Calculated properties

MACE-MPA-0+D3(BJ) (machine-learned potential) run on tetragonal calcium strontium titanium oxide (CaSrTi2O6) (P4mm, No. 99) finished: E_form = -3.4 eV atom⁻¹
RPBE run on rhombohedral Sb (R-3m) finished: ω_max(Γ) of the simulation cell = 150.2 cm-1
GFN1-xTB (tight binding) run on orthorhombic SnSi3Ge4 (Amm2, No. 38), uniaxial strain ∥ [010]: -1.2% finished: strain energy = 0.975 meV/atom, uniaxial stress (+ tensile, − compressive) = -1.101 GPa
DFT-PBEsol run on monoclinic hafnium zirconate (Pc, No. 7), +0.5% biaxial strain parallel to (001) finished: electron effective mass m* = 1.99 m_e
RPBE run on Mo2SeS3, two-dimensional crystal finished: E_form = -0.8 eV atom⁻¹
DFT (r2SCAN) run on Ta2WC3 (P-3m1) finished: cell volume per atom = 11 Å3/atom
DFT-PBEsol run on orthorhombic CdBiS2Cl (Pnma, No. 62), -3% biaxial strain parallel to (100) finished: electron effective mass m* = 0.43 m_e
DFT-PBE run on Ta2WMo3C6 (Cm), +3% uniaxial strain along [001] finished: average strain perpendicular to the loading direction = -0.737 %
GFN1-xTB (tight binding) run on NiSi2 (I4/mmm) (remark: doubtful: it relaxed to a cell whose proportions differ from the given one's by over 8%) finished: cell volume per atom = 15 Å3/atom [observed: NiSi2 (Fm-3m): volume 13.17 Å³/atom (diffraction)]
rev-vdW-DF2 run on shandite Ni3Sn2S2, at 15 GPa finished: cell volume per atom = 15 Å3/atom [observed: Ni3Sn2S2 (R-3m) at ambient pressure: volume 16.25 Å³/atom (diffraction)]
HSE06@PBE run on monoclinic WMoS3Se (Cm, No. 8), -3% biaxial strain parallel to (100) finished: calculated band gap = 1.4 eV
DFT (r2SCAN) run on orthorhombic WGeSi (Cmcm, No. 63), -1% biaxial strain parallel to (010) finished: calculated band gap = 0.0 eV
MACE-MPA-0 (machine-learned potential) run on trigonal yttrium scandium nitride (YScN2) (P3m1, No. 156) finished: cell volume per atom = 13 Å3/atom
DFT-PBE run on monoclinic lanthanum vanadium oxide (La2V2O9) (C2/m, No. 12), at 10 GPa finished: mean density of states in a window of roughly ±0.4 eV centred on EF = 0.104 states/eV per atom
r2SCAN+D3(BJ) run on Ta2WMoS8 (Cm), +1.6% biaxial strain in the (001) plane finished: lattice constant a = 25.45 Å, b = 3.304 Å, unit-cell edge length c = 5.620 Å, ρ = 6.497 g cm⁻³, nearest-neighbor distance averaged over all atoms = 2.423 Å, minimum first-shell coordination distance d_min of W = 2.407 Å
PET-OMat-S (machine-learned potential) run on A15 Nb3Al (Pm-3n), -1% biaxial strain in the (110) plane finished: strain energy = 1.689 meV/atom, average in-plane normal stress (+ tensile, − compressive) = -1.620 GPa
DFT-PBE run on trigonal intermetallic AuCuSn2 (P-3m1, No. 164) finished: lattice constant a = 4.310 Å, unit-cell edge length c = 5.338 Å, ρ = 9.630 g cm⁻³, nearest-neighbor distance averaged over all atoms = 2.719 Å [observed: a = 4.26, c = 5.269 Å (single crystal, X-ray diffraction)]
PET-OMat-S (machine-learned potential) run on rhombohedral aluminum gallium zinc oxide (AlGaZnO4) (R3m, No. 160) finished: cell volume per atom = 11 Å3/atom
r2SCAN+D3(BJ) run on hexagonal bismuth(III) bromide (P6322, No. 182), -3% biaxial strain parallel to (0001) finished: strain perpendicular to the (0001) plane = 3.414 %
PBE+D3(BJ) run on hexagonal NbSSe (P-6m2, No. 187) finished: mean density of states in a window of roughly ±0.2 eV centred on EF = 0.900 states/eV per atom
DFT-PBE run on cubic terbium iridium nickel germanide (Tb4IrNi6Ge6) (Im-3m, No. 229) finished: lattice constant a = 8.212 Å
DFT-PBE run on cubic CsPbF3 (Pm-3m), +0.5% uniaxial strain along [111] finished: cell volume per atom = 23 Å3/atom [observed: unstrained CsPbF3 (Pm-3m): volume 22.12 Å³/atom (diffraction)]
PET-OMAD-S (machine-learned potential) run on Ga2InP3 (P3m1), -0.75% biaxial strain in the (0001) plane finished: cell volume per atom = 22 Å3/atom
PBE+U run on monoclinic nickel zinc vanadium oxide (NiZnV2O7) (C2, No. 5) finished: cell volume per atom = 14 Å3/atom
SevenNet-l3i5 (machine-learned potential) run on monoclinic B6N5Sb (Cm, No. 8) (remark: doubtful: it includes the strain energy of another functional's geometry) finished: E_form = -0.7 eV atom⁻¹
PBE+D3(BJ) run on rhombohedral GeSiSb2 (R3m, No. 160) (remark: doubtful) finished: mean density of states in a window of roughly ±0.2 eV centred on EF = 0.091 states/eV per atom
DFT-PBEsol run on CuPt-ordered GaAlAs2 (R3m, No. 160), at 1.5 GPa finished: lowest Γ-point phonon frequency excluding acoustic modes (imaginary reported as negative) = 60.71 cm-1
CHGNet 0.3.0+D3(BJ) (machine-learned potential) run on tetragonal Zn2SSe (P-4m2, No. 115) finished: lowest Γ-point phonon frequency excluding acoustic modes (imaginary reported as negative) = 87.66 cm-1
DFT (LDA) run on simple cubic elemental bismuth finished: cell volume per atom = 33 Å3/atom [observed: Bi (R-3m): volume 34.99 Å³/atom (4 K, diffraction)]
HSEsol run on rhombohedral ZnBi2GeO6 (R3, No. 146) finished: calculated direct band gap = 4.446 eV
MACE-MPA-0+D3(BJ) (machine-learned potential) run on orthorhombic barium hafnium titanium oxide (Ba3HfTi2O9) (Cmmm, No. 65) finished: E_form = -3.4 eV atom⁻¹
DFT-PBE run on orthorhombic potassium iron gallium arsenide (K2FeGaAs2) (Cmce, No. 64) finished: calculated gap between occupied and unoccupied bands at the sampled k-points (may overestimate the band gap, reported as 0 below 0.1 eV) = 0.00 eV